DFT results

According to SCAN, hcp elemental lead has a calculated band gap of 0.0 eV. As measured, Pb (Fm-3m) has a band gap of 0 eV (a metal, no gap).
According to DFT-PBEsol, neodymium oxytelluride (space group P-3m1, no. 164) has a formation energy of -2.8 eV per atom.
At the DFT-r2SCAN level, Sr2CrHfO6 (space group Fm-3m, no. 225) shows a volume of 12 Å³ per atom.
At the DFT-PBE level, Na2H2SbCl (space group Pm) (at 4 GPa) shows a density of 3.134 g/cm³, a mean distance to the nearest neighbour of 2.115 Å, a shortest distance from Na to its first shell of neighbours of 2.245 Å, a longest distance from Na to its first shell of neighbours of 3.184 Å and a change in volume of -22.27 %.
At the MACE-MPA-0 (machine-learned potential) level, Co2HfSi2 (space group I4/mmm, no. 139) shows a formation energy of -0.8 eV per atom.
At the DFT-PBE level, MnFeCo3Ni3 (space group P-4m2, no. 115) shows a formation energy of 0.0 eV per atom.
According to PBE+U, MgCo2SnO6 (space group Amm2) has a net magnetic moment of 0.0 μB per atom.
According to MACE-MPA-0 (machine-learned potential), PdPTe (space group Cm, no. 8) (-1% uniaxial strain along [100]) (remark: doubtful: it relaxed to a cell whose proportions differ from the given one's by over 8%) has an energy relative to the unstrained cell of 0.239 meV/atom and a uniaxial stress, positive in tension of -0.376 GPa.
According to PET-MAD-S 1.6 (machine-learned potential), Cs2HgO2 (space group I4/mmm) (-1% biaxial strain in the (001) plane) has an energy relative to the unstrained cell of 0.564 meV/atom and a mean in-plane stress, positive in tension of -0.318 GPa.
According to rSCAN, YZn5 (space group P6/mmm) has a calculated band gap of 0.0 eV.
According to EAM (force field), TaW7 (space group P2/m, no. 10) (-0.75% uniaxial strain along [001]) has a volume of 16 Å³ per atom.
At the PET-MAD-S 1.6 (machine-learned potential) level, GeSn4C (space group Cm, no. 8) shows a shear modulus (Hill average) of 27.88 GPa and a Young's modulus (Hill average) of 72.24 GPa.